crystal, symmetry, theory, volume [Å^3/atom], lab value
Sm2PdO4, Cmce, r2SCAN, 14, -
BaNdGaO₄, "P2₁2₁2₁, No. 19", HSEsol, 14, volume = 14.85 Å³/atom (diffraction)
cinnabar HgTe, -, HSE06+D3, 29, HgTe (F-43m): volume = 33.70 Å³/atom (diffraction)
V3Mn3Si2, R32, r2SCAN, 12, -